Simulation summary

When ReNCl4 in I4 (+2.4% uniaxial strain along [001]) is calculated with r2SCAN+rVV10, the theoretical band gap is 1.1 eV.
We ran PET-MAD-S 1.6 (machine-learned potential) on SiIn in I-4m2 and found that its volume is 21 Å³ per atom.
When VTiC2 in P-6m2 is calculated with PBE, the theoretical band gap is 0.0 eV.
When Ge2BiSbTe5 in R3m (at 6 GPa) is calculated with optB88-vdW, the volume is 29 Å³ per atom.
When Ga5InAs5Sb in P3m1 (-2.4% biaxial strain in the (0001) plane) is calculated with GFN1-xTB (tight binding), the energy relative to the unstrained cell is 11.18 meV/atom and the mean in-plane stress, positive in tension is -3.108 GPa.
When ordered PdSe1.5S0.5 in Pc (at 3 GPa) is calculated with LDA, the density of states within about 0.4 eV of the Fermi level is 0.557 states/eV per atom.
We ran PBEsol on CoNiPAs in Pmm2 (at 8 GPa) and found that its volume is 12 Å³ per atom.
When Ba4HfO6 in R-3c (+1% uniaxial strain along [0001]) is calculated with PBEsol, the energy relative to the unstrained cell is 0.900 meV/atom and the uniaxial stress, positive in tension is 1.712 GPa.
When ordered Ga0.25Al0.75N in Pm is calculated with TASK, the theoretical smallest direct gap is 4.978 eV. As measured, Ga0.25Al0.75N (alloy, wurtzite, P63mc) has a band gap of 5.25 eV (film, 300 K, deep-UV photoluminescence).
We ran r²SCAN on D022 Al3V in I4/mmm and found that its bulk modulus is 132 GPa.
We ran MACE-MPA-0 (machine-learned potential) on Pb2ZrTiO6 in P4/mmm and found that its lowest optical phonon at the zone centre (negative if imaginary) is -214.5 cm⁻¹.
When AlGaO3 in Cm is calculated with PBEsol, the shortest distance from O to its first shell of neighbours is 1.777 Å and the longest distance from O to its first shell of neighbours is 2.048 Å.
We ran PBE on Co2FeTe4 in C2/m and found that its magnetic moment is 0.2 μB per atom.
When Cd4SSe2Te in P3m1 (+1% biaxial strain in the (0001) plane) is calculated with r²SCAN, the energy relative to the unstrained cell is 1.174 meV/atom and the mean in-plane stress, positive in tension is 0.781 GPa.
We ran HSE06@PBE on SnCs2Br3I3 in Fmm2 (+1.2% biaxial strain in the (100) plane) and found that its theoretical smallest direct gap is 1.332 eV. As measured, unstrained SnCs2Br3I3 (cubic, Fm-3m) has a band gap of 1.43 eV.
When Ga2Co3Fe3C in P4mm (at 6 GPa) is calculated with PBEsol, the density of states within about 0.2 eV of the Fermi level is 0.736 states/eV per atom, the spin polarisation near the Fermi level is -65.16 % and the largest spin moment on one atom is 2.346 μB.